{"compound": "calcium nickel phosphide CaNi2P2", "space_group": "I4/mmm, tetragonal", "method": "r2SCAN meta-GGA", "average volume per atom [A^3/atom]": 14.1}
{"compound": "zinc-blende LiF", "space_group": "F-43m", "method": "HSE06 hybrid DFT", "theoretical energy band gap [eV]": 10.10, "expt.": "LiF (NaCl structure, Fm-3m): band gap = 13.6 eV"}
{"compound": "Sr3Ga2O6", "space_group": "P21", "system": "neutral O vacancy", "method": "r2SCAN meta-GGA", "change in net spin moment caused by a single vacancy [μB]": 0.00}
{"compound": "Ag2HgSnTe2S2", "space_group": "C2, monoclinic", "method": "r2SCAN meta-GGA", "E_f [eV/atom]": -0.22}
{"compound": "K2CdGeS4", "space_group": "I-42m, tetragonal", "method": "r²SCAN+rVV10", "compression modulus [GPa]": 31}
{"compound": "magnesium zirconium nitride MgZrN2", "space_group": "I41/amd, tetragonal", "method": "HSE06 hybrid DFT", "theoretical lowest direct bandgap [eV]": 1.60}
{"compound": "RbPdCd3", "space_group": "R-3m", "system": "(11-26) surface", "method": "r²SCAN+rVV10", "surface energy σ [J/m²]": 0.64}
{"compound": "RaPtSi3", "space_group": "I4mm", "system": "(112) surface", "method": "r2SCAN meta-GGA", "surface energy σ [J/m²]": 0.71}
{"compound": "tantalum tungsten germanide Ta24W7Ge", "space_group": "Fm-3m, cubic", "method": "r2SCAN meta-GGA", "magnetization M [Bohr magnetons per atom]": 0.00}
{"compound": "α-Ga4GeO8", "method": "HSE06 hybrid DFT", "theoretical lowest direct bandgap [eV]": 4.27, "bandgap calculated with spin–orbit coupling (SOC) [eV]": 4.25}
{"compound": "PtCuAl4 intermetallic", "space_group": "P4/mmm, tetragonal", "method": "r2SCAN meta-GGA", "average energy of a set of vacancies [eV]": 1.96}
{"compound": "Tl2O3", "space_group": "R-3c", "method": "r2SCAN meta-GGA", "average volume per atom [A^3/atom]": 14.4, "expt.": "Tl2O3 (Ia-3): volume = 14.65 Å³/atom (diffraction)"}